Simulation summary

crystal	space group	lab value	theory	heat of formation [eV/atom]
tetragonal CaCoC	P4_2/mmc, no. 131	-	r2SCAN	0.1
Fe(AsF6)2F	Pnma	-	r2SCAN+U+rVV10	-2.3
monoclinic BaLaNbO5	P2_1/c, no. 14	-	r2SCAN	-3.3
tetragonal La2Ge	I4/mmm, no. 139	-	r2SCAN	-0.7
AgRuTaO5	Pbam	-	r2SCAN	-1.7
tetragonal Fe3Co4Sb	P4/mmm, no. 123	-	r2SCAN	-0.1
pyrite-type NiS2	-	formation enthalpy -124.9 kJ/mol (298 K)	r2SCAN+rVV10	-0.5
rhombohedral Sb2As2Se3	R-3m, no. 166	-	optB86b-vdW	-0.2
rhombohedral ZrFe2Cu	R3m, no. 160	-	r2SCAN	-0.1
hexagonal Sr2B	P6_3/mmc, no. 194	-	r2SCAN	0.0
monoclinic Ga2GeSb	Cm, no. 8	-	r2SCAN+rVV10	-0.1
orthorhombic Mo2GaB2	Cmmm, no. 65	-	r2SCAN	-0.3